Simulation summary

We ran GGA-PBE on NbWMo2Ge8 (space group Pmmm) (remark: without LO-TO splitting) and found that its highest phonon wavenumber at q = 0 (without LO–TO splitting) is 260 cm-1.

We ran GW (G0W0@PBE) on zinc-blende GaN (space group F-43m) and found that its calculated energy gap is 2.5 eV. As measured, it has a band gap of 3.28 eV.

We ran GGA-PBEsol on BaNdV2O5 (space group P4/mmm) (remark: doubtful: the run may have ended in a false, metastable or unconverged electronic or spin state) and found that its magnetization M is 0.4 Bohr magnetons per atom.

We ran SevenNet-0 (machine-learned potential) on ScInCd2Al2O8 (space group Pm) and found that its average volume per atom is 12 Å3/atom.

When WTi3SSe7 (space group P3m1) is calculated with rev-vdW-DF2, the E_form is -0.9 eV per atom.

We ran GGA-PBEsol on AsAl2BN4 (space group Pm) and found that its harmonic mean of the directional hole effective masses is 1.140 m0.

We ran GGA-PBE on Cs2TeCl6 (space group Fm-3m) and found that its calculated energy gap is 2.4 eV. As measured, it has an optical gap of 2.51 eV (powder, optical absorption edge).

When TaTi2C3 (space group Immm) is calculated with MACE-MPA-0 (machine-learned potential), the average volume per atom is 11 Å3/atom.

When Ni (space group Fm-3m) is calculated with RPBE, the Θ_D (elastic) is 479.8 K. Experiment gives it a Debye temperature of 440 K (calorimetric, low-temperature limit).

When ZrP2 (space group Pnma) (+1% uniaxial strain along [010]) is calculated with RPBE, the calculated energy gap is 0.0 eV.

We ran r²SCAN on hcp Pd (at 4.5 GPa) and found that its DOS near E_F (about ±0.2 eV) is 2.202 states/eV per atom and its mean carrier speed at the Fermi energy is 2.425 10⁵ m/s.

When CoNiGeSi (space group Pm) is calculated with GGA-PBE, the DOS near E_F (about ±0.2 eV) is 0.360 states/eV per atom.

When HfMoO5 (space group Pmn21) (at 6 GPa) is calculated with GGA-PBEsol, the average volume per atom is 14 Å3/atom.

We ran GGA-PBEsol on Ga3AlN4 (space group Pm) (at 20 GPa) (remark: doubtful) and found that its harmonic mean of the directional hole effective masses is 0.634 m0.

When SrZrS2F2 (space group P4mm) is calculated with GGA-PBEsol, the mass density is 4.886 g/cm^3, the average nearest-neighbor distance ⟨d_NN⟩ is 2.473 Å, the a is 3.706 Å, the c lattice constant is 6.951 Å and the mean Sr-site bond distance (CN = 9) is 2.753 Å.

We ran MACE-MPA-0 (machine-learned potential) on HgCd2ZnO4 (space group P3m1) and found that its elastic constant C44 is 12.79 GPa.

When Ta2Nb3P5 (space group P-6m2) is calculated with PET-OMat-S (machine-learned potential) (remark: without LO-TO splitting), the highest phonon wavenumber at q = 0 (without LO–TO splitting) is 401 cm-1.

We ran HSE06@PBE on HfZrO4 (space group Pc) (+0.5% biaxial strain in the (001) plane) and found that its calculated smallest valence-to-conduction band gap at the same k-point is 6.215 eV.

We ran r²SCAN on a sheet of PbBr2 and found that its average two-dimensional elastic modulus E_2D is 15.79 N/m.

We ran HSE06@PBE on WMoO6 (space group P4/n) (+1.5% biaxial strain in the (001) plane) and found that its calculated smallest valence-to-conduction band gap at the same k-point is 1.781 eV.

When ZnCdIn4O8 (space group F-43m) is calculated with r²SCAN, the a is 9.091 Å, the mass density is 6.762 g/cm^3 and the average nearest-neighbor distance ⟨d_NN⟩ is 2.131 Å.

When Ag2PdO2 (space group Immm) (+1.5% shear strain between [010] and [001]) is calculated with optB88-vdW, the E_strained − E_unstrained is 0.093 meV per atom and the shear component of the stress tensor is 0.138 GPa.

We ran PBEsol0 on InGa3Sb3As (space group P3m1) (remark: doubtful: the run may have ended in a false, metastable or unconverged electronic or spin state) and found that its calculated smallest valence-to-conduction band gap at the same k-point is 0.603 eV.

When BaCaTi2O6 (space group Pm) (at 4 GPa) is calculated with PET-OMat-S (machine-learned potential), the average volume per atom is 12 Å3/atom.

When W4Se7Te (space group Cm) (+2.4% biaxial strain in the (100) plane) is calculated with GFN1-xTB (tight binding) (remark: doubtful), the electron band mass is 0.67 m0.

When BaPbZr2O6 (space group P4/mmm) (-1.5% uniaxial strain along [110]) is calculated with GGA-PBEsol, the electron band mass is 0.47 m0.

We ran GGA-PBEsol on ScTaAl2 (space group Pmn21) (+2% biaxial strain in the (001) plane) and found that its average volume per atom is 19 Å3/atom.

We ran GGA-PBE on Al4AsPSb2 (space group Pm) (at 1.5 GPa) (remark: doubtful) and found that its mean electronic dielectric constant ε_∞ is 10.63 and its directionally averaged long-wavelength refractive index is 3.261.

We ran TPSS on Ba3NiTa2O9 (space group P-3m1) and found that its maximum spin magnetic moment on a single atom is 1.650 Bohr magnetons.

We ran GGA-PBEsol on MoHfSiN (space group R3m) and found that its mass density is 9.585 g/cm^3, its average nearest-neighbor distance ⟨d_NN⟩ is 2.266 Å, its a is 3.168 Å, its c lattice constant is 18.93 Å and its mean Mo-site bond distance (CN = 3) is 2.132 Å.

When Ga4N3As (space group Pmm2) is calculated with GFN1-xTB (tight binding), the average volume per atom is 15 Å3/atom.

We ran GGA-PBEsol on HfTiGe2 (space group Pmma) (-2.4% uniaxial strain along [001]) and found that its calculated energy gap is 0.0 eV.